L21 HfNi2Sn / MACE-MPA-0 (machine-learned potential) / volume per atom 15.4 Å^3/atom; vs experimental value: volume = 15.19 Å³/atom (diffraction)
zinc-blende ZnSe (F-43m), +1.5% biaxial strain in the (001) plane / GGA-PBE / volume per atom 24.1 Å^3/atom; vs experimental value: unstrained ZnSe (F-43m): volume = 22.76 Å³/atom (diffraction)
W3Mo (P42/mmc) / GGA-PBE / volume per atom 16.3 Å^3/atom
HfZr2N3 (P-3m1) / GGA-PBEsol / volume per atom 11.7 Å^3/atom
zinc-blende GaAs (F-43m), at 6 GPa / r2SCAN+rVV10 / volume per atom 21.1 Å^3/atom; vs experimental value: GaAs (F-43m) at ambient pressure: volume = 22.59 Å³/atom (diffraction)
AlGa2P2As (I-4m2) / GGA-PBEsol / volume per atom 21.1 Å^3/atom
SbCuS2 (P3m1) / GGA-PBE / volume per atom 21.3 Å^3/atom; vs experimental value: SbCuS2 (Pnma): volume = 20.70 Å³/atom (diffraction)
magnesite (magnesium carbonate), +1% isotropic strain within the (0001) plane / TPSS / volume per atom 9.6 Å^3/atom; vs experimental value: unstrained MgCO3 (R-3c): volume = 9.32 Å³/atom (diffraction)
AlBN2 (P-4m2), -1% biaxial strain in the (110) plane / r²SCAN / volume per atom 8.0 Å^3/atom
Zn3HgTe4 (P-43m) / GGA-PBEsol / volume per atom 29.5 Å^3/atom
KH (Fm-3m) / r2SCAN+D3(BJ) / volume per atom 22.0 Å^3/atom; vs experimental value: volume = 23.15 Å³/atom (diffraction)
zincblende aluminum phosphide / PBE+D3 / volume per atom 20.6 Å^3/atom
MgZnO2 (P-4m2), +1% isotropic strain within the (100) plane / rigid-ion Morse (force field) / volume per atom 12.0 Å^3/atom
w-boron nitride (P63mc) / CHGNet 0.3.0 (machine-learned potential) / volume per atom 6.0 Å^3/atom; vs experimental value: BN (F-43m): volume = 5.91 Å³/atom (diffraction)
HfSiC2 (P-4m2) / GGA-PBE / volume per atom 13.3 Å^3/atom
wurtzite zinc oxide, -2.4% isotropic strain within the (0001) plane / rigid-ion Morse (force field) / volume per atom 11.4 Å^3/atom; vs experimental value: unstrained ZnO (P63mc): volume = 11.90 Å³/atom (293 K, diffraction)
defect chalcopyrite zinc aluminum selenide / GGA-PBEsol / volume per atom 23.6 Å^3/atom; vs experimental value: volume = 23.58 Å³/atom (diffraction)
Ti2CS MAX phase, +1% isotropic strain within the (0001) plane / PET-OMat-S (machine-learned potential) / volume per atom 12.7 Å^3/atom; vs experimental value: unstrained Ti2CS (P63/mmc): volume = 12.49 Å³/atom (diffraction)
WGe (P-6m2) / AM05 / volume per atom 15.6 Å^3/atom
MoSi2-type TaNi2, +2% uniaxial strain parallel to [110] / GGA-PBEsol / volume per atom 12.9 Å^3/atom; vs experimental value: unstrained TaNi2 (I4/mmm): volume = 13.11 Å³/atom (diffraction)
hexagonal tantalum diboride / GGA-PBEsol / volume per atom 9.1 Å^3/atom; vs experimental value: volume = 8.90 Å³/atom (diffraction)
rutile-type ruthenium dioxide, +0.5% uniaxial strain parallel to [110] / PET-OMat-S (machine-learned potential) / volume per atom 10.6 Å^3/atom; vs experimental value: unstrained RuO2 (P42/mnm): volume = 10.45 Å³/atom (diffraction)
Zn2SSe (P-4m2) / PET-OMAD-S (machine-learned potential) / volume per atom 20.7 Å^3/atom
face-centered cubic gold, under 8 GPa pressure / GGA-PBE / volume per atom 17.3 Å^3/atom; vs experimental value: Au (Fm-3m) at ambient pressure: volume = 16.88 Å³/atom (293 K, diffraction)
Ti2VC2N (I4mm) / DFT-LDA / volume per atom 9.1 Å^3/atom
TiNbH4 (P4/mmm) / GGA-PBE / volume per atom 7.6 Å^3/atom
zincblende aluminum arsenide / GGA-PBE / volume per atom 23.5 Å^3/atom; vs experimental value: volume = 22.67 Å³/atom (diffraction)
α-Zr (P63/mmc), -1% biaxial strain in the (0001) plane / GGA-PBEsol / volume per atom 22.2 Å^3/atom; vs experimental value: unstrained Zr (P63/mmc): volume = 23.28 Å³/atom (diffraction)
zhangpeishanite (BaFCl), under 1.5 GPa pressure / DFT-LDA / volume per atom 21.2 Å^3/atom; vs experimental value: BaFCl (P4/nmm) at ambient pressure: volume = 23.56 Å³/atom (diffraction)
half-Heusler MgCuBi (F-43m) / DFT-LDA / volume per atom 20.4 Å^3/atom
ScInN2 (R3m) / r2SCAN+rVV10 / volume per atom 15.0 Å^3/atom
magnesium germanium arsenide (MgGeAs2) (I-42d) / PET-OMAD-S (machine-learned potential) / volume per atom 24.6 Å^3/atom